Simulation summary

| Compound | Symmetry | Case | observed | Functional | Remark | Result |
|---|---|---|---|---|---|---|
| Te2P2O9 | #9 | [100] axis strained uniaxially by +0.5% | Te2P2O9 (Cc): a = 5.382, b = 13.699, c = 9.587 Å (single crystal, 298 K, single-crystal X-ray diffraction, on the paper's own axes) | DFT (PBEsol) | - | a-axis length 5.405 Å; unit-cell parameter b 13.63 Å; cell parameter along the c axis 9.613 Å; mass per unit volume 4.444 g/cm³; average nearest-neighbour interatomic distance 1.640 Å; min. O–1NN distance 1.551 Å |
| ZrTiPb2 | Pmma | +1% uniaxial strain along [100] | - | DFT-LDA | - | a-axis length 8.346 Å; unit-cell parameter b 4.086 Å; cell parameter along the c axis 5.019 Å; mass per unit volume 10.74 g/cm³; average nearest-neighbour interatomic distance 2.921 Å; min. Ti–1NN distance 2.921 Å |
| hafnium zirconium silicide HfZrSi4 | #51 | +0.5% biaxial strain parallel to (010) | - | DFT (PBE) | - | a-axis length 3.689 Å; unit-cell parameter b 3.679 Å; cell parameter along the c axis 14.77 Å; mass per unit volume 6.330 g/cm³; average nearest-neighbour interatomic distance 2.582 Å; min. Si–1NN distance 2.414 Å |
| willemite-II silicon nitride | #220 | shear strain of +3.38% between the [001] and [110] directions | - | DFT-LDA | - | strain energy 7.384 meV per atom; shear stress σ_s 7.398 GPa |
| yttrium chloride (YCl3) | #176 | uniaxial ε_[0001] = -2.4%, ε_⊥ = 0 | - | DFT (PBEsol) | - | strain energy 3.999 meV per atom; uniaxial stress σ (positive in tension) -2.178 GPa |
| palladium (Pd) | - | uniaxial ε_[111] = +1%, ε_⊥ = 0 | - | DFT (PBEsol) | - | density of states within about 0.2 eV of the Fermi energy 2.161 states/eV per atom; average Fermi velocity 2.920 10⁵ m/s; strain energy 1.152 meV per atom; uniaxial stress σ (positive in tension) 2.933 GPa |
| wurtzite GaP | P63mc | - | - | WC | - | elastic stiffness c33 185.7 GPa; elastic stiffness c44 40.31 GPa |
| Pb2SSe | #166 | - | - | PET-MAD-S 1.6 (machine-learned potential) | without LO-TO splitting | highest-frequency Γ mode without LO–TO splitting 188 1/cm |